Simulation summary

When beta-elemental tantalum [P42/mnm] is calculated with anisotropic Eliashberg theory in r2SCAN, the superconducting transition temperature from anisotropic Eliashberg theory with the r2SCAN functional is 3.2 K. In the lab, Ta (Im-3m) shows a superconducting temperature of 4.38 K (zero field).

We ran DFT-HSE06 on chalcopyrite silver gallium ditelluride (temperature: 300) and found that its highest principal lattice thermal conductivity at room temperature from the Peierls–Boltzmann equation with the HSE06 hybrid functional is 2.08 W/mK, its mean phonon thermal conductivity κ_ph at room temperature for isotopically pure material (Boltzmann transport, HSE06) is 2.09 W/mK, its Γ_4ph/Γ_total of heat-carrying modes (300 K, BTE, HSE06) is 21.7 %, its phonon mean free path at 50% cumulative lattice thermal conductivity at room temperature (BTE, HSE06) is 100.6 nm, its a-axis lattice thermal conductivity at room temperature (BTE, HSE06) is 2.08 W/mK and its lattice thermal conductivity κ_b at room temperature from HSE06 BTE calculations is 2.08 W/mK. Experimentally, it has a thermal conductivity of 1.7 W/(m K) (polycrystal, 300 K).

When VCu [P4/nmm] is calculated with DFT-r2SCAN, the hyperbolic window width ΔE is 0.00 eV, the C* (CIE L*C*h) is 1, the color coordinate L* is 81, the color coordinate a* is 0.00, the CIELAB b* is 1 and the minimum ħω_p over polarizations is 2.87 eV.

We ran DFT-r2SCAN on Cs2Th3Te6 [C2/m] and found that its electrical resistivity due to phonon scattering at room temperature in the direction of highest conductivity, calculated with r²SCAN is 274.98 uOhm cm.

When 1T-SnSe2 [P-3m1] (temperature: 600, carriers: holes, doping: 19) is calculated with phonons at Γ and the response to a field (r2SCAN+rVV10), the total (electronic + ionic) dielectric constant passed to AMSET is 16.6 and the effective polar optical phonon energy ħω_po is 27 meV.

When the (31-2) face of TaNb4C4 [C2/m] is calculated with r2SCAN+rVV10, the work function is 3.8 eV.

We ran DFT-r2SCAN on Sc5Ge3 [P63/mcm] and found that its compression modulus is 91 GPa.

When wurtzite magnesium telluride is calculated with HSEsol, of the electrons alone, at long wavelengths, the optical birefringence is 0.023 and the index of refraction (n) is 2.244.

When Ag3Sb [Pmmn] is calculated with OFR2, the net magnetization is 0.0 μ_B/atom.

When HfAl4C4 [P-3m1] is calculated with DFT-r2SCAN, the compression modulus is 188 GPa.

We ran DFT-HSE06 on SrNb2O3(PO4)2 [R-3c] and found that its net magnetization is 0.0 μ_B/atom.

We ran r2SCAN+rVV10 on MnSnF6 [R-3] and found that its max. atomic moment is 4.23 Bohr magnetons, its volume magnetization μ_0M is 0.00 T and its energy by which FM order is favored over the best competing order is -4 meV per magnetic atom.